Fe2AlGe2 (space group P3m1, no. 156) by r²SCAN+rVV10 => compression modulus 104 GPa
Ag2HgSiTeS3 (space group Cm) by a thermal average over PBEsol's bands (fitted to HSE06's, with spin-orbit coupling) => HSE06 conductivity effective mass of electrons 0.233 mₑ
KNbN2 (space group I-42d, no. 122) by SCAN => magnetic moment 0.00 μB per atom
C11H10BN2F3 (space group P1, no. 1) by r²SCAN+rVV10 => ΔHf -0.19 eV atom⁻¹
Lu2Hf2N3 (space group C2/m, no. 12) by r²SCAN => ΔHf -1.70 eV atom⁻¹
Pd4Ag3Hg (010) surface (space group Pmmm, no. 47) by r²SCAN => surface energy per unit area 1.25 J/m²
Tl5VO5 (space group P1, no. 1), non-spin-polarized by r²SCAN+rVV10 => average volume per atom 20.2 Å³ per atom
K6Na6WO6 (space group R-3) by r²SCAN => ΔHf -1.27 eV atom⁻¹
ZnGeN2 (space group I-42d) by a fit to the RPA's screening (on r²SCAN's bands) => inverse screening length 1.43 Å⁻¹
GeTe3O8 (space group Ia-3, no. 206) by r²SCAN => average volume per atom 13.5 Å³ per atom
K2SnTeO6 (space group R3), temperature: 300 by HSE06 => phonon thermal conductivity along c at room temperature from Boltzmann transport calculations with the HSE06 hybrid functional 2.31 W m⁻¹ K⁻¹
ScSbS3 (space group Pnma, no. 62) by DD-r²SCANH with spin-orbit coupling => calculated electronic band gap 2.27 eV
Ti5NbTe2 (space group P-4m2, no. 115) by r²SCAN+rVV10 => ρ_calc 7.01 g/cm³, energy above the convex hull of competing phases 55 meV atom⁻¹, cohesive energy per atom 4.91 eV atom⁻¹, electronic DOS g(EF) 1.18 per eV per atom
ScBr2Cl (space group C2/m, no. 12) by r²SCAN+rVV10 => elastic shear modulus 13 GPa, Young's modulus 33 GPa
1T'-tantalum(IV) telluride by optB88-vdW => average volume per atom 27.2 Å³ per atom [experimental value: volume = 26.32 Å³/atom (diffraction)]
C40 niobium disilicide (22-43) surface by PBEsol => surface energy per unit area 2.33 J/m²